Calculated properties

Formula; Space group; System; experiment; Functional; Calculated band-gap energy [eV]
oldhamite (calcium monosulfide); -; -; band gap = 4.41 eV; PBE0@PBE; 4.18
c-boron nitride; -; at 2 gigapascals; BN (cubic, F-43m) at ambient pressure: band gap = 6.17 eV (single crystal, indirect, derived from free exciton emission, cathodoluminescence); hybrid DFT (HSE06); 5.96
TlSe-type thallium indium telluride; -; -; band gap = 0.86 eV (indirect); DFT-PBEsol; 0.15
Al2PAs; P-4m2; +2% biaxial strain in the (001) plane, other dimensions held; -; PBE+D3(BJ); 1.31
VFeP; No. 216; -; -; DFT (LDA); 0.23
MgMoN2; P63/mmc; -; -; DFT (r2SCAN); 0.83
cuprite dicopper oxide; -; at 8 gigapascals; Cu2O (cuprite, Pn-3m) at ambient pressure: band gap = 2.1 eV; hybrid DFT (HSE06); 2.22
ScGaN₂; No. 115; -; -; GW (G0W0 from PBEsol); 2.98
Al₂PSb; No. 115; [110] axis strained uniaxially by -1.2%; -; GLLB-SC; 1.20
zinc monoxide; -; at 4 gigapascals; ZnO (adamantine, P63mc) at ambient pressure: band gap = 3.3 eV (300 K); HSE06@PBE; 2.63
CdZnSe₂; No. 115; -; CdZnSe2 (alloy, F-43m): band gap = 2.1 eV (experimental value quoted from Adachi's 2009 compilation); MS2; 1.15
TiTaAl2; P4/mmm; -; -; DFT-PBE; 0.00
ZrW2; Fd-3m; -; band gap = 0 eV (a metal, no gap); PBE+rVV10L; 0.00
rock salt yttrium monoarsenide; -; biaxially strained by -4.5% in the (001) plane; -; DFT-PBE; 0.00
Cu₂RhPt; No. 139; -; -; WC+SOC; 0.00
Pt2Si; I4/mmm; +2.25% shear strain between [100] and [001]; -; DFT (r2SCAN); 0.00
MoSi2-type Ti2Pd; I4/mmm; -; -; DFT (LDA); 0.00
Hf₂TiN₃; No. 164; constrained to the Hf₂TiC₃ lattice; -; DFT (r2SCAN); 0.00
hexagonal lanthanum(III) oxide; No. 164; [112̄0] axis strained uniaxially by +1%; unstrained La2O3 (P-3m1): band gap = 5.4 eV; DFT-PBE; 3.84
antifluorite dirubidium selenide; -; -; -; PBE0@PBE; 3.44
rock salt barium monosulfide; No. 225; -; band gap = 3.8 eV (rock salt); PBE+D3(BJ); 2.12
MgCdS₂; No. 156; [0001] axis strained uniaxially by +1.5%; -; RPBE; 2.01
GaAlSb2; P-4m2; -; -; HSE06@PBE; 0.99
c-boron monophosphide; -; -; band gap = 2.0 eV (300 K); GW (G0W0 from PBE); 1.94